Computed values

formula; symmetry; system; method; heat of formation [eV/atom]; lab value
dicalcium ferrite (Ca2Fe2O5); Pmc21; -; r2SCAN+U; -2.43; Ca2Fe2O5 (Pnma): formation enthalpy -511.3 kcal/mol (298 K)
antimony sulfide bromide (SbSBr); Pnma; -; DFT (PBE); -0.45; -
NaLiBa2F6; Fm-3m; -; DFT (PBE); -3.38; -
rubidium copper fluoride RbCuF4; P42/m; -; PBE0; -1.99; -
calcium palladium fluoride CaPdF6; R-3; -; r2SCAN meta-GGA; -2.53; -
lithium chromium fluoride LiCr2F6; P42nm; -; r2SCAN+U; -2.96; -
B2 MnHg; -; -; DFT (PBE); 0.31; formation enthalpy -1 kcal/mol, or -0.0217 eV/atom
sodium bismuth copper oxide NaBiCu2O4; P4/nmm; -; r2SCAN meta-GGA; -1.09; -
lithium nickel indium oxide Li3Ni2In3O8; F222; -; r2SCAN+U; -1.79; -
barium gallium germanide BaGaGe5; Cm; -; r2SCAN meta-GGA; -0.19; -
Pb3HgBr6; P21/m; -; r2SCAN+rVV10; -0.91; -
cubic caesium cadmium chloride; Pm-3m; -; r2SCAN+rVV10; -1.86; CsCdCl3 (6-layer polytype, P63/mmc): formation enthalpy -873 kJ/mol (powder, 298.1 K, solution calorimetry)
GeSbSe3; R-3; -; rev-vdW-DF2; -0.24; -
sodium lanthanum actinium oxide Na2LaAcO4; P21/m; -; r2SCAN meta-GGA; -2.81; -
rubidium sodium palladium hydride RbNaPdH2; Cmcm; -; r2SCAN meta-GGA; -0.27; -
Ca2MnAsCl3; P4/mmm; -; DFT (PBE); -1.53; -
cesium titanium antimonide CsTi4Sb12; Im-3; -; r2SCAN meta-GGA; -0.20; -
Na2CdGeS4; I-4; -; HSEsol; -0.89; -
scandium osmium chloride Sc2OsCl2; P-3m1; -; r2SCAN meta-GGA; -1.35; -
BaCeO3; Cmcm; -; r2SCAN meta-GGA; -3.34; BaCeO3 (Pnma): formation enthalpy -1690 kJ/mol (298.15 K, solution calorimetry in HCl + KI)
β-cristobalite silicon dioxide; I-42d; -; DFT (PBE); -2.79; SiO2 (alpha quartz, P3121): formation enthalpy -910.94 kJ/mol
lithium magnesium copper silicide LiMgCuSi; F-43m; -; DFT (PBE); -0.13; -
thallium molybdenum fluoride TlMoF4; I41md; -; r2SCAN+U; -2.42; -
strontium copper sulfide Sr2Cu2S3; R-3m; spin-unpolarized; DFT (PBE); -1.26; -